First-principles data

kotoite-type cadmium orthoborate was studied in DFT (r2SCAN), where its formation energy equals -1.92 eV/atom.
Within DFT (r2SCAN), the (100) facet of MnRhB₂ (P2₁/c) is found to have a work function of 5.11 eV.
As measured, MnSiN2 (Pna21) has a density of 4.22 g/cm³ (β-NaFeO2 type, directly measured, not X-ray). Within DFT (r2SCAN), MnSiN₂ (manganese silicon nitride) (Pna2₁) is found to have a density of 4.31 g/cm³, an energy above competing phases of 7 meV/atom and a cohesive energy of 5.41 eV/atom.
LiPt (P-6m2) was studied in DFT (PBEsol), where its shear modulus equals 58 GPa and its Young's modulus equals 151 GPa.
Experimentally, Ca2GeO4 (Pnma) has a volume of 14.46 Å³/atom (295 K, diffraction). K2NiF4-type Ca2GeO4 (I4/mmm) was studied in DFT (r2SCAN), where its volume equals 11.6 Å³/atom.
Within DFT (r2SCAN), the (202̄1) facet of CoRh₃ (P6₃/mmc) is found to have a work function of 4.90 eV.
Within hybrid DFT (HSE06), TlGaO2 (Ima2) is found to have a theoretical band gap of 3.26 eV.
Within DFT (r2SCAN), NaReN2 (P21/m) is found to have a formation energy of -0.27 eV/atom.
Cs₂RbPd₃In₅ (P6̄m2) was studied in r2SCAN+rVV10, where its bulk modulus equals 11 GPa.
Within DFT (r2SCAN), Hf₅Ru₈In₅ (C2/m) is found to have a formation energy of -0.51 eV/atom.
Ba₄Tb₈Rh₁₄Ir₉ (P2/m) was studied in DFT (r2SCAN), where its formation energy equals -0.57 eV/atom.
Within r2SCAN+rVV10, the (001) facet of BiGaF₈ (P1̄) is found to have a semilocal ionisation energy of 11.07 eV and a semilocal electron affinity of 7.52 eV.
Within r2SCAN+U, Ba₅V₅O₁₄ (P3̄m1) (remark: the magnetic order is undecided) is found to have a net magnetic moment of 0.29 μB/atom.
The (001) facet of CsRbLiGaAs₂ (C2/m) was studied in r2SCAN+rVV10, where its semilocal ionisation energy equals 1.55 eV and its semilocal electron affinity equals 0.19 eV.
Within DFT (PBEsol), Zr2Ge (I4/mcm) is found to have a formation energy of -0.81 eV/atom.
A neutral Te vacancy in NaBa4AgAs2Te2 (Pmmn) (Te-rich) was studied in r2SCAN+rVV10, where its formation energy equals 4.37 eV.